First-principles data

| Compound | Symmetry | Method | Remark | Result | experiment |
|---|---|---|---|---|---|
| CsLaP4O12 | P21 | at 0 K, r²SCAN | - | maximum clamped Pockels coefficient r^S 1.86 pm/V; max. n³r^S/ε (ε parallel to the field) 0.94 pm/V; maximum clamped electro-optic figure of merit n³r 7.0 pm/V | - |
| BaNdGaO4 | P212121 | r²SCAN | - | ΔHf -2.96 eV per atom | - |
| GeAsH | P3m1, #156 | GGA-PBEsol | - | ΔHf 0.09 eV per atom | - |
| copper germanium sulphide | Cmc21, #36 | HSE | - | ΔHf -0.43 eV per atom | Cu2GeS3 (Cc): formation enthalpy -214 kJ/mol (by electromotive force measurements) |
| dilithium peroxide | Pnma, #62 | r²SCAN, of the electrons alone, at long wavelengths | - | RI 1.655; birefringence δ 0.308 | - |
| Bi2Hg3Se2Cl8 | C2/m | r²SCAN | - | net spin moment 0.00 μB/atom | - |
| ScHfN2 | P4/mmm, #123 | r²SCAN | - | volume 11.4 Å^3/atom | - |
| RbBiTe2 | R-3m, #166 | r²SCAN+rVV10 | - | ΔHf -0.73 eV per atom | - |
| TiGe2F6 | C2/m, #12 | HSE | - | calculated band gap 0.33 eV | - |
| ZrNbGe | I4/mmm, #139 | r²SCAN | - | volume 18.6 Å^3/atom | - |
| GeBrF | P21/c | r²SCAN+rVV10 | - | net spin moment 0.00 μB/atom | - |
| niobium(IV) oxychloride | C2, #5 | an independent-particle absorption spectrum (r²SCAN, shifted to HSE06's gap) | by direct transitions alone, 0.20 eV above the indirect gap | photon energy at α = 1 × 10⁴ cm⁻¹ 2.01 eV | - |
| Mg5ScAl7Si5N18 | P1 | HSE | - | calculated min. direct gap 4.84 eV | - |
| Ba2Zr2O5 | P4/mmm, #123 | r²SCAN | - | transparency bandwidth above the lowest plasmon energy 0.00 eV; hyperbolic bandwidth 0.00 eV; C* 17; CIELAB L* 54; CIELAB a* -1; b* value 17 | - |
| LiSrH2F | P4/mmm | r²SCAN | - | net spin moment 0.00 μB/atom | - |
| lanthanum orthoniobate | Cmc21, #36 | DD-r²SCANH with spin-orbit coupling | - | minimum direct energy gap less the fundamental gap with the dielectric-dependent hybrid DD-r²SCANH 0.19 eV | - |